## Yb2SO (space group P4/mmm), +1% biaxial strain in the (001) plane
PBEsol results
remark: 4f levels left out
computed band gap: 1.9 eV

## cubic perovskite yttrium orthoaluminate, at 15 GPa
LDA results
computed band gap: 2.9 eV

## SnNiMnV (space group F-43m), at 16 GPa
PBE results
lattice constant a: 5.895 Å
density: 9.186 g/cm³
mean distance to the nearest neighbour: 2.553 Å
mean distance from the Sn site to its 8 nearest neighbours: 2.553 Å

## rock-salt indium(III) nitride, at 12 GPa
SevenNet-0 (machine-learned potential) results
volume: 12 Å³ per atom
measured: InN (P63mc) at ambient pressure: volume 15.39 Å³/atom (diffraction)